{"formula": "Lu3InC", "sg": "Pm-3m", "case": "+1.6% biaxial strain in the (110) plane", "xc": "BLYP", "V/N [Å³/atom]": 23.1}
{"formula": "cubic NbPt3", "sg": "#221", "xc": "r2SCAN+SOC", "V/N [Å³/atom]": 15.7, "observed": "NbPt3 (P21/m): volume = 15.35 Å³/atom (diffraction)"}
{"formula": "YGa2", "sg": "Cmcm", "case": "on the lattice of YSn2", "xc": "PBEsol", "DOS near EF (about ±0.2 eV) [states/eV per atom]": 0.802}
{"formula": "TiNb2Al", "sg": "P42/mmc", "case": "on the lattice of TiNb2Sn", "xc": "PBEsol+DMFT", "maximum long-time d-shell magnetic moment in the paramagnetic phase [μ_B]": 0.317, "highest instantaneous on-site magnetic moment of the d electrons [μ_B]": 1.765, "quasiparticle mass enhancement": 1.204}
{"formula": "rutile tungsten(IV) oxide", "case": "at 4.5 GPa", "xc": "SCAN", "theoretical E_gap [eV]": 0.00}
{"formula": "scrutinyite (plumbic oxide)", "case": "at 8 GPa", "xc": "r2SCAN0", "theoretical E_gap [eV]": 1.42, "observed": "PbO2 (β, P42/mnm) at ambient pressure: optical gap = 1.7 eV"}
{"formula": "cubic HfZrRuCo", "sg": "#216", "xc": "r²SCAN", "DOS near EF (about ±0.2 eV) [states/eV per atom]": 0.407, "average vF [10⁵ m/s]": 4.477, "spin polarisation in the vicinity of the Fermi level [%]": 56.18, "GH [GPa]": 76.72, "VRH Young's modulus [GPa]": 199.8, "C11 [GPa]": 277.3}
{"formula": "orthorhombic Gd2Cu2AlGa5", "sg": "#38", "xc": "HISS", "remark": "doubtful", "spin polarisation in the vicinity of the Fermi level [%]": -4.29}
{"formula": "tetragonal Ta2Al", "sg": "#139", "xc": "HSE06", "theoretical E_gap [eV]": 0.00, "observed": "Ta2Al (P42/mnm): band gap = 0 eV (metallic, no gap)"}
{"formula": "tetragonal WRu2Ni3Al4", "sg": "#99", "case": "+3% uniaxial strain along [110], other dimensions held", "xc": "r²SCAN", "remark": "doubtful", "elastic strain energy [meV/atom]": 11.46}
{"formula": "tetragonal HfVO4", "sg": "#129", "xc": "PBEsol", "net spin moment [μB/atom]": 0.17}
{"formula": "hexagonal Sc5Pb3", "sg": "#193", "xc": "TPSS", "DOS near EF (about ±0.4 eV) [states/eV per atom]": 0.773}
{"formula": "hexagonal Ba5Ga5Sn", "sg": "#187", "xc": "PBEsol", "V/N [Å³/atom]": 30.2}
{"formula": "rhombohedral Mn4GaGe3", "sg": "#146", "case": "+3.6% biaxial strain in the (10-10) plane", "xc": "BEEF-vdW", "DOS near EF (about ±0.2 eV) [states/eV per atom]": 0.704, "spin polarisation in the vicinity of the Fermi level [%]": -7.19, "maximum spin magnetic moment on a single atom [μ_B]": 2.251}
{"formula": "orthorhombic Nb2Ag", "sg": "#69", "xc": "PET-OMAD-S (machine-learned potential)", "V/N [Å³/atom]": 17.2}
{"formula": "β-cristobalite SiO2", "sg": "I-42d", "xc": "HSE06", "theoretical minimum direct energy gap [eV]": 7.589, "observed": "SiO2 (P42/mnm): optical gap = 8.75 eV (single crystal, 290 K, optical absorption threshold)"}
{"formula": "orthorhombic CaV2O4", "sg": "#63", "xc": "r²SCAN", "remark": "not the ground state; doubtful: the cells may be in different spin or electronic states, so their differences needn't come from the stated change", "GH [GPa]": 121.5, "VRH Young's modulus [GPa]": 307.1}
{"formula": "tetragonal BaCu2Sb2", "sg": "#129", "xc": "r²SCAN", "V/N [Å³/atom]": 23.6}
{"formula": "wurtzite zinc monoselenide", "sg": "#186", "case": "+3% uniaxial strain along [11-20]", "xc": "LDA", "reciprocal of the direction-averaged inverse hole effective mass [m_e]": 0.246, "elastic strain energy [meV/atom]": 4.915, "tension-positive uniaxial stress [GPa]": 2.379, "observed": "unstrained ZnSe (zincblende, F-43m): hole mass = 0.6 m_e"}
{"formula": "Ti2SnPtS8", "sg": "P3m1", "xc": "LDA", "remark": "doubtful: the gap is so narrow that the bands may be crossed or inverted", "theoretical E_gap [eV]": 0.10}
{"formula": "Na2UO4", "sg": "Pbam", "case": "+1.5% shear strain between [010] and [100]", "xc": "LDA", "reciprocal of the direction-averaged inverse hole effective mass [m_e]": 3.508, "elastic strain energy [meV/atom]": 0.283, "τ [GPa]": 0.450}
{"formula": "orthorhombic V2TiReS8", "sg": "#25", "case": "Pmm2 order with 0% unlike pairs", "xc": "r²SCAN", "DOS near EF (about ±0.4 eV) [states/eV per atom]": 0.249, "spin polarisation in the vicinity of the Fermi level [%]": -21.77, "maximum spin magnetic moment on a single atom [μ_B]": 0.984}
{"formula": "rhombohedral AgCu", "sg": "#166", "case": "+1.5% uniaxial strain along [0001]", "xc": "SCAN+rVV10", "DOS near EF (about ±0.2 eV) [states/eV per atom]": 0.271, "average vF [10⁵ m/s]": 12.83, "elastic strain energy [meV/atom]": 1.770, "tension-positive uniaxial stress [GPa]": 3.289}
{"formula": "MnPd2In", "sg": "Fm-3m", "case": "+2% biaxial strain in the (001) plane", "xc": "LDA", "DOS near EF (about ±0.2 eV) [states/eV per atom]": 0.533, "average vF [10⁵ m/s]": 5.888, "spin polarisation in the vicinity of the Fermi level [%]": -29.83, "maximum spin magnetic moment on a single atom [μ_B]": 3.610, "E_MCA (positive: easy axis, negative: easy plane) [meV/atom]": 0.040, "uniaxial magnetocrystalline anisotropy constant Ku (positive for easy axis) [MJ/m³]": 0.423, "observed": "unstrained MnPd2In (cubic, Fm-3m): ordered moment = 4.3 μB (for Mn, 4.2 K)"}
{"formula": "orthorhombic TaCoNi2", "sg": "#38", "case": "+1.5% biaxial strain in the (001) plane", "xc": "r²SCAN", "a [Å]": 4.211, "b lattice parameter [Å]": 5.263, "c lattice constant [Å]": 8.713, "density [g cm⁻³]": 12.29, "average distance from each atom to its closest neighbor [Å]": 2.475, "shortest Ni–neighbor distance in the first coordination shell [Å]": 2.455}
{"formula": "cubic CaGeTe2", "sg": "#227", "xc": "LDA", "remark": "doubtful: it includes the strain energy of another functional's geometry", "energy difference ΔE with respect to the R-3m ordered configuration [meV/atom]": 2.103}
{"formula": "hexagonal Mo3Ir2Ni", "sg": "#187", "xc": "HSE06", "theoretical E_gap [eV]": 0.00}
{"formula": "orthorhombic La2TiGeO7", "sg": "#36", "case": "+3% shear strain between [001] and [100]", "xc": "MACE-MPA-0 (machine-learned potential)", "elastic strain energy [meV/atom]": 3.478, "τ [GPa]": 2.863}
{"formula": "monoclinic V4Pd5Pt3", "sg": "#5", "xc": "PET-OMat-S (machine-learned potential)", "GH [GPa]": 84.50, "VRH Young's modulus [GPa]": 222.1, "polycrystalline Poisson's ratio ν (Hill average)": 0.314, "vL (polycrystal) [km s⁻¹]": 4.982, "transverse wave speed cT in a polycrystalline solid [km s⁻¹]": 2.593, "elastic Debye temperature θD [K]": 353.9}
{"formula": "tetragonal Ba2MgF6", "sg": "#139", "case": "+1.5% shear strain between [001] and [100]", "xc": "HSE06+BSE", "lowest direct exciton binding energy [eV]": 1.312, "n(589 nm) with excitonic effects": 1.621}
{"formula": "Mn4C", "sg": "Pm-3m", "xc": "r²SCAN", "DOS near EF (about ±0.2 eV) [states/eV per atom]": 0.734, "spin polarisation in the vicinity of the Fermi level [%]": -32.46, "C44 [GPa]": 71.95, "maximum spin magnetic moment on a single atom [μ_B]": 4.000}
{"formula": "cubic Ti4Co3IrAs4", "sg": "#215", "xc": "TASK", "50th-percentile optical transition energy [eV]": 3.731}